Calculated properties

We ran DD-RSH-CAM on CO₂ (space group C222₁) and found that its computed energy band gap is 11.92 eV.
When MnH₂ (space group I4/mmm) (pressurized to 10 GPa) is calculated with DFT-HSE06 (remark: not the ground state), the computed energy band gap is 0.00 eV.
We ran DFT-PBEsol on CrPt (space group P4/mmm) (ε_[001] = -2%, uniaxial) and found that its computed energy band gap is 0.00 eV.
We ran HSEsol on InGa3P4 (space group P3m1) (-2% biaxial strain in the (10-10) plane) and found that its computed energy band gap is 1.44 eV.
We ran AM05 on Ca₂MgGeN (space group P4/mmm) and found that its computed energy band gap is 0.00 eV.
We ran TASK on Fe₉Co₂Mn (space group P4/mmm) and found that its computed energy band gap is 0.00 eV.
When MgCd2Sn2Se5 (space group R-3m) (R-3m order with 40% unlike pairs) is calculated with DFT-HSE06, the computed energy band gap is 0.36 eV.
We ran DFT-PBEsol on TiWNiAl₅ (space group P2) (ε_[010] = -1.5%, uniaxial) and found that its computed energy band gap is 0.00 eV.
We ran DFT-HSE06 on YSc₂Al₂N₅ (space group C2/m) (+0.5% biaxial strain parallel to (001)) and found that its computed energy band gap is 1.88 eV.
When PbPo (space group F4̄3m) is calculated with PBEsol0, the computed energy band gap is 1.01 eV.
We ran SCAN+rVV10 on L10 NiFe (space group P4/mmm) and found that its computed energy band gap is 0.00 eV.
We ran TASK on CsCuF6 (space group R-3) (remark: doubtful: the cell may not be fully relaxed) and found that its computed energy band gap is 1.16 eV.
We ran vdW-DF2 on TaTiV₅Pd (space group Immm) and found that its computed energy band gap is 0.00 eV.
When MgGa₂HfN₄ (space group P2/m) is calculated with DFT-PBEsol, the computed energy band gap is 1.57 eV.
When Sr2Au3Ag4 (space group Fmmm) (+1.5% uniaxial strain along [001]) is calculated with HISS, the computed energy band gap is 0.00 eV.
When MoO₃-II (space group P2₁/m) (+4.5% [100]/[010] shear strain) is calculated with B1WC, the computed energy band gap is 3.15 eV. In the lab, unstrained MoO3 (orthorhombic alpha-MoO3, Pnma) shows a band gap of 3.2 eV.
When Ti₈Ru₃Pd (space group P4/mmm) is calculated with DFT-PBEsol, the computed energy band gap is 0.00 eV.
When PtNO₂F₆ (space group Cmmm) (pressurized to 2 GPa) is calculated with TM, the computed energy band gap is 0.00 eV.
We ran TASK on Sn2SiGeO8 (space group I-4m2) and found that its computed energy band gap is 3.42 eV.
We ran HSE12 on Nb₃Zr₃VBi₂ (space group P6̄2m) and found that its computed energy band gap is 0.00 eV.
We ran rev-vdW-DF2 on PtZrSe₃Te (space group Pm) (ε_[001] = -1.5%, uniaxial) and found that its computed energy band gap is 0.00 eV.
We ran RS-DDH on ilmenite-type LiNbO₃ and found that its computed energy band gap is 6.18 eV. Experimentally, LiNbO3 (trigonal, R3c) has a band gap of 4.0 eV.
When SnGe (space group F-43m) is calculated with vdW-DF2, the computed energy band gap is 0.00 eV.
We ran GW (G0W0 from PBEsol) on BaP₂O₄H₄ (space group Ccce) (ε_[001] = +1%, uniaxial) and found that its computed energy band gap is 7.45 eV.
When Cs₃K₃H₄F₂ (space group C2) is calculated with DFT-PBEsol, the computed energy band gap is 2.89 eV.
When InGa₅BAs₇ (space group R3m) is calculated with DFT-r2SCAN, the computed energy band gap is 0.00 eV.
We ran DFT-PBEsol on Na₂Hg₂CaBi₂ (space group R3̄m) (-1% biaxial strain parallel to (0001)) and found that its computed energy band gap is 0.00 eV.
We ran DFT-HSE06 on Al₂TaC₂ (space group Immm) (pressurized to 3 GPa) and found that its computed energy band gap is 0.00 eV.
When LiAgB₂S₄ (space group I4̄) is calculated with DFT-HSE06, the computed energy band gap is 3.04 eV.
We ran DFT-HSE06 on CdZn₇O₈ (space group P3m1) (+2% biaxial strain parallel to (112̄0)) and found that its computed energy band gap is 1.67 eV.
We ran DFT-HSE06 on Sr₂TaNbN₂O₄ (space group P4cc) (pressurized to 7.5 GPa) and found that its computed energy band gap is 2.53 eV.
When InAl₃P₄ (space group P4̄m2) is calculated with PBEsol+D3, the computed energy band gap is 1.43 eV.